Computed values

## HfTi3AlN3 [P-6m2]
r2SCAN results
V/N: 11.9 A^3/atom

## trigonal AlGa4InN6 [P3m1, #156]
PBE results
V/N: 12.3 A^3/atom

## trigonal Bi3Se2Te [P-3m1, #164]
GFN1-xTB (tight binding) results
V/N: 28.1 A^3/atom

## tetragonal ordered Sn0.25Ge0.625Si0.125 [I-42m, #121], (001) in-plane biaxial strain of -1%
PBEsol results
V/N: 24.9 A^3/atom

## tetragonal ordered Cd0.5Hg0.5Se [P-4m2, #115]
rSCAN results
V/N: 29.3 A^3/atom

## trigonal N2NbV [P3m1, #156], (0001) in-plane biaxial strain of -1%
PBE results
V/N: 9.7 A^3/atom

## monoclinic ordered Mg0.25Hg0.75S0.75Se0.25 [Pm, #6], (001) in-plane biaxial strain of +1%
SevenNet-0 (machine-learned potential) results
V/N: 27.2 A^3/atom

## tetragonal HfSe2 [P42/mnm, #136]
PBEsol results
V/N: 25.3 A^3/atom

## rhombohedral CdK4P2 [R-3m, #166]
PET-OMat-S (machine-learned potential) results
V/N: 36.8 A^3/atom

## tetragonal Al2NP [P-4m2, #115], (110) in-plane biaxial strain of +1.6%
PBEsol results
V/N: 15.1 A^3/atom

## orthorhombic InSn5 [F222, #22], (001) in-plane biaxial strain of -2%
PET-OMat-S (machine-learned potential) results
V/N: 27.6 A^3/atom

## orthorhombic Ni2O4Zn [Imma, #74], -2.25% strain applied along the [100] axis
MACE-MPA-0 (machine-learned potential) results
V/N: 10.2 A^3/atom

## cubic CaIn3NaP4 [P-43m, #215]
PBE+D4 results
V/N: 26.4 A^3/atom

## hexagonal Bi3SbZn4 [P-6m2, #187]
PBE results
V/N: 25.2 A^3/atom

## cubic Cs2I6Sn [Fm-3m, #225]
LDA results
V/N: 40.7 A^3/atom
expt.: volume 43.67 Å³/atom (293 K, diffraction)

## tetragonal ordered Ga0.875Al0.125P [P-4m2, #115]
GFN1-xTB (tight binding) results
V/N: 22.4 A^3/atom

## tetragonal ordered Si0.5Ge0.25Sn0.25 [P-4m2, #115], +1.6% strain applied along the [110] axis
PET-OMAD-S (machine-learned potential) results
V/N: 24.1 A^3/atom

## antiperovskite Ca3GeN
PBEsol results
V/N: 21.7 A^3/atom
expt.: volume 21.53 Å³/atom (diffraction)

## Fe3Co2Ni7 [P-4m2], +2.4% biaxial strain in the (001) plane
PBEsol results
V/N: 10.8 A^3/atom

## tetragonal O6Pb2SnTi [P4/mmm, #123]
PBEsol results
V/N: 12.8 A^3/atom

## SnSi2CGe2 [Imm2], +2.4% uniaxial strain along [010]
LDA results
V/N: 18.8 A^3/atom

## SnGe2SiO8 [P-1], -1% biaxial strain in the (001) plane
rigid-ion Morse (force field) results
V/N: 9.6 A^3/atom

## hexagonal H [P63/mmc, #194]
rev-vdW-DF2 results
remark: doubtful
V/N: 12.4 A^3/atom

## monoclinic Al2Ga3InN6 [Cm, #8], (001) in-plane biaxial strain of +1.5%
PET-OMat-S (machine-learned potential) results
V/N: 12.2 A^3/atom